Q: What does PET-OMat-S (machine-learned potential) give for Pt₃Sn₂Zn₃ (Pmm2) (-1.6% uniaxial strain along [100])?
A: The V/N is 17.8 A^3/atom.

Q: What does PET-OMAD-S (machine-learned potential) give for CCa₂LaP (P4mm)?
A: The V/N is 24.5 A^3/atom.

Q: What does revPBE give for PbSSnTe (R3m) (+1.2% biaxial strain in the (11-20) plane)?
A: The V/N is 32.0 A^3/atom.

Task: estimate the GGA-PBEsol result for CaF₄Pd (I4/mcm).
Answer: V/N 13.3 A^3/atom

Q: What does PBE+D3 give for Ga₄Se₃Te (P3m1) (-0.5% biaxial strain in the (0001) plane)?
A: The V/N is 26.5 A^3/atom.

Q: What does GGA-PBE give for MnFeCoNi (P2/m) (-2.25% biaxial strain in the (001) plane)?
A: The V/N is 10.6 A^3/atom.

Q: What does revPBE+D3(BJ) give for AgAlSSe (R3m) (-1.5% biaxial strain in the (0001) plane)?
A: The V/N is 22.4 A^3/atom.

Task: estimate the PBE+U result for CuGa₂InO₄ (P6̄m2).
Answer: V/N 12.5 A^3/atom

Q: What does GGA-PBE give for As₂Ni₄Zr (P4₂/mnm)?
A: The V/N is 13.4 A^3/atom.

Q: What does PW91 give for Hf4WSi5 (R-3m) (at 9 GPa)?
A: The V/N is 17.5 A^3/atom.

Task: estimate the GFN1-xTB (tight binding) result for MoS₈VW₂ (Pmm2) (-1% biaxial strain in the (010) plane).
Answer: V/N 16.4 A^3/atom

Q: What does PBE+D3(BJ) give for Hf₅Se₇Te₃ (P3m1)?
A: The V/N is 25.5 A^3/atom.

Task: estimate the r²SCAN result for Cu₃Ni₃Sn₂ (Pm).
Answer: V/N 13.2 A^3/atom

Task: estimate the GGA-PBEsol result for SnSi3O8 (C2).
Answer: V/N 15.6 A^3/atom

When unstrained BaO2 (I4/mmm) is measured, the volume is 16.33 Å³/atom (diffraction).
Task: estimate the GGA-PBE result for tetragonal barium dioxide (I4/mmm) (-1.5% uniaxial strain along [110]).
Answer: V/N 16.9 A^3/atom

Q: What does PET-OMAD-S (machine-learned potential) give for Co₇Ge₆Sc₄ (Im3̄m) (+1.6% uniaxial strain along [111])?
A: The V/N is 13.7 A^3/atom.

Q: What does PBE+D3(BJ) give for PtSnTe₄ (P2/m) (-1% uniaxial strain along [010])?
A: The V/N is 26.9 A^3/atom.

Experiment gives unstrained ZnTe (F-43m) a volume of 28.22 Å³/atom (diffraction).
Q: What does SevenNet-0 (machine-learned potential) give for ZnTe (F-43m) (+1% biaxial strain in the (001) plane)?
A: The V/N is 29.8 A^3/atom.

Task: estimate the GGA-PBE result for HfO₆PbSrTi (I4̄) (-2% biaxial strain in the (100) plane).
Answer: V/N 12.9 A^3/atom

Q: What does AM05 give for La₅O₉Sc (P3m1)?
A: The V/N is 15.3 A^3/atom.

Task: estimate the MACE-MPA-0 (machine-learned potential) result for GeRu (P6₃/mmc) (started as wurtzite).
Answer: V/N 18.6 A^3/atom

As measured, SrZrO3 (Pnma) has a volume of 13.79 Å³/atom (diffraction).
Q: What does r²SCAN give for cubic perovskite strontium zirconium trioxide?
A: The V/N is 14.3 A^3/atom.

In experiments on MoSi2 (I4/mmm), the volume is 13.42 Å³/atom (diffraction).
Task: estimate the BLYP result for moly disilicide (Fm3̄m).
Answer: V/N 17.9 A^3/atom

Q: What does PET-OMAD-S (machine-learned potential) give for GeO₆Si₂ (C2) (+1.5% uniaxial strain along [100])?
A: The V/N is 13.2 A^3/atom.